First-principles data

Q: What does EAM (force field) give for face-centered cubic gold?
A: The average volume per atom is 16.9 Å³ per atom.
When Au (Fm-3m) is measured, the volume is 16.88 Å³/atom (293 K, diffraction).

Q: What does GGA-PBEsol give for Al2PAs (space group R-3m, No. 166) (+1.6% biaxial strain in the (0001) plane)?
A: The average volume per atom is 17.2 Å³ per atom.

Task: estimate the HSE result for AlCoIrSc (space group F-43m, No. 216).
Answer: formation energy from the elements -0.82 eV per atom

Q: What does PET-OMat-S (machine-learned potential) give for Ni3Pt5Ir (space group P31m, No. 157)?
A: The formation energy from the elements is -0.02 eV per atom.

Task: estimate the PET-OMat-S+D3(BJ) (machine-learned potential) result for Cd3Zn5S5Se3 (space group P3m1).
Answer: average volume per atom 22.8 Å³ per atom

Q: What does r2SCAN+D3(BJ)-ATM give for lutetium orthotantalate (LuTaO4) (space group Cmcm, No. 63) (remark: doubtful)?
A: The orientationally averaged effective hole mass (harmonic average) is 2.303 m₀.

Task: estimate the GGA-PBEsol result for HfSc2Mg (space group P4/mmm, No. 123).
Answer: single-crystal elastic constant C13 48.00 GPa, single-crystal elastic constant C33 83.18 GPa, single-crystal elastic constant C44 58.01 GPa, polarization-averaged intraband plasma energy 3.021 eV, intraband plasma energy for polarisation parallel to the basal plane 3.500 eV and c-axis Drude plasma frequency 1.697 eV

Q: What does GGA-PBEsol give for AgLaSeS (space group P3m1, No. 156)?
A: The average volume per atom is 25.9 Å³ per atom.